Cr1 P2 Se6 (R3, #146), -1.5% biaxial strain in the (0001) plane
functional: PBEsol+DMFT
calculated band gap E_g: 0.00 eV

IrCo3Ag (R3m)
functional: r²SCAN
remark: doubtful
E_f: 0.20 eV atom⁻¹

MnFeRhGe (F-43m)
functional: GGA-PBEsol
c12: 189.2 GPa
c44: 120.7 GPa
maximum local spin moment: 2.983 Bohr magnetons
magnetocrystalline anisotropy energy E_MCA (positive favors an easy axis): 0.000 meV atom⁻¹
E_MCA/V (easy axis positive): 0.000 MJ/m³
orbital magnetic moment of the most magnetic element: 0.027 Bohr magnetons

Na4HClBr2 (P2/m)
functional: GGA-PBEsol
shear sound speed (polycrystalline): 2.179 km s⁻¹
Debye temperature from elastic constants: 255.3 K

Ba2NiPtS6 (P3m1)
functional: PET-OMAD-S (machine-learned potential)
volume: 21.7 A^3/atom

thortveitite-type In2Ge2O7 (C2/m), -3.6% biaxial strain in the (100) plane, other dimensions held
functional: TM
calculated direct gap E_g,dir: 2.451 eV
lab value: unstrained In2Ge2O7 (C2/m): band gap = 4.43 eV

strontium hexaboride (SrB₆) (Pm3̄m, #221), -1.5% uniaxial strain along [110]
functional: r2SCAN+D3(BJ)
calculated band gap E_g: 0.00 eV
lab value: unstrained SrB6 (cubic hexaboride (CaB6 type), Pm-3m): band gap = 1.0 eV (20 K, ARPES)

B5 Bi2 P2 Sb1 (R3m, #160), -1.2% biaxial strain in the (11-20) plane
functional: GGA-PBEsol
volume: 15.8 A^3/atom

Ga1 N8 Sc1 Y6 (P3m1, #156), on the lattice of ScIn6GaN8
functional: r²SCAN
calculated band gap E_g: 1.65 eV

F6 Ni1 Os1 (R3̄, #148)
functional: AM05
magnetization M: 0.50 Bohr magnetons per atom

In3 Mo2 O12 W1 (C2/m, #12), on the lattice of Mo2WAl3O12
functional: r²SCAN
mean nearest-neighbour distance: 1.855 Å
average nearest-neighbor distance at the 6-coordinate In site: 1.987 Å

SnBiSe2 (P21/m)
functional: GGA-PBEsol
E_f: -0.32 eV atom⁻¹

Li2 Mg1 S4 Sn1 (I4̄, #82), on the lattice of Li2MgGeS4
functional: HSE
calculated direct gap E_g,dir: 3.781 eV

Al1 In5 P6 (P31m, #157)
functional: B1WC
calculated direct gap E_g,dir: 1.853 eV

TaNb (Pmm2)
functional: HSE
remark: doubtful: it includes the strain energy of another functional's geometry
configurational energy (Fd3̄m ordering taken as zero): -2.904 meV atom⁻¹

Co2 Cr1 Mn1 Zr2 (Cmcm, #63), +1.5% biaxial strain in the (100) plane
functional: HSEsol
calculated band gap E_g: 0.00 eV

W4PdGaS8 (F-43m)
functional: HSE
lowest ω_opt(Γ) (< 0 if imaginary): 26.40 1/cm

F6 Hf1 In1 Na1 (P312, #149), +3% biaxial strain in the (10-10) plane
functional: GGA-PBEsol
volume: 18.7 A^3/atom

beta-chromium phosphate, spins alternating (110) planes
functional: GGA-PBEsol
maximum local spin moment: 2.787 Bohr magnetons
E − E(FM start): -6.16 meV per Cr atom
lab value: CrPO4 (Cmcm): ordered moment = 2.55 μB (for Cr, give or take 0.1, at 5 K, by neutron diffraction, on a powder)

Ag2SnSSe2 (Cmc21)
functional: SOGGA
E_f: -0.18 eV atom⁻¹

Br6 In2 K1 Sc1 (R3, #146), at 3 GPa
functional: GGA-PBEsol
volume: 28.9 A^3/atom

Nb6FeRh (Pm-3)
functional: BEEF-vdW
bulk modulus B: 196 GPa

Br6 Fe1 Na1 Rb2 (Immm, #71), spins 120° spiral
functional: LDA+U
magnetization M: 0.00 Bohr magnetons per atom

OsMn2Al3 (P4/mmm)
functional: WC
near-Fermi-level density of states (DOS, window half-width ≈ 0.2 eV): 0.820 states/eV per atom
spin polarization around the Fermi energy: -66.57 %
maximum local spin moment: 2.051 Bohr magnetons

Co3 Ga2 Ni3 (Pmmm, #47)
functional: GGA-PBEsol
lowest ω_opt(Γ) (< 0 if imaginary): 120.1 1/cm

C₄H₃OsO₄P (Cc, #9), on the lattice of C4H3FeO4P
functional: M06-2X
calculated band gap E_g: 6.81 eV

Ca3 Pb1 Se4 (I4/mmm, #139)
functional: PET-OMat-S (machine-learned potential)
volume: 27.5 A^3/atom

VO2 (P21/c)
functional: r²SCAN
near-Fermi-level density of states (DOS, window half-width ≈ 0.4 eV): 0.325 states/eV per atom
spin polarization around the Fermi energy: 99.98 %
maximum local spin moment: 1.097 Bohr magnetons

Co1 Ge1 Ti1 (P6̄2m, #189), +1.6% uniaxial strain along [0001]
functional: SevenNet-0 (machine-learned potential)
E_strain: 0.929 meV atom⁻¹
uniaxial stress (tension positive): 1.376 GPa

C₁₄H₄S₁₂ (P1̄, #2), at 6 GPa
functional: r2SCAN+D3(BJ)
remark: doubtful: the cell isn't fully relaxed
volume: 12.2 A^3/atom
lab value: C14H4S12 (P-1) at ambient pressure: volume = 15.67 Å³/atom (292 K, diffraction)

As1 Hf1 Ti1 (P6̄2m, #189)
functional: r²SCAN
calculated band gap E_g: 0.00 eV

Bi1 N3 Pt2 (P2₁, #4)
functional: vdW-DF3-opt2
near-Fermi-level density of states (DOS, window half-width ≈ 0.4 eV): 0.290 states/eV per atom